With rev-vdW-DF2, we obtain for a 2D sheet of SnTiSe2Te2 (remark: doubtful) a work function of 5.16 eV.
With PET-OMat-S (machine-learned potential), we obtain for FeBi2ScO6 in R3, rhombohedral a volume of 13.5 Å³/atom.
Calculations on t-HfO2 (+3% biaxial strain parallel to (001)) with DFT-PBEsol (remark: without LO-TO splitting) yield a highest zone-center phonon of 645 cm-1. Experiment gives unstrained HfO2 (P21/c) a highest zone-centre phonon of 773 cm⁻¹ (Raman scattering).
With PET-OMat-S (machine-learned potential), we obtain for TiSiO4 in I-4 (+1% biaxial strain in the (110) plane) an energy relative to the unstrained cell of 1.115 meV/atom and a mean in-plane stress, positive in tension of 0.854 GPa.